Experiment gives Ti (P63/mmc) a volume of 17.66 Å³/atom (diffraction). According to PET-MAD-S 1.6 (machine-learned potential), alpha-titanium has a mean atomic volume of 17.4 Å³/atom. According to SevenNet-0 (machine-learned potential), Ni3AgCu2Bi2 in Pmm2 (-2.4% uniaxial strain along [010]) (remark: doubtful: it relaxed to a cell whose proportions differ from the given one's by over 8%) has a mean atomic volume of 16.7 Å³/atom.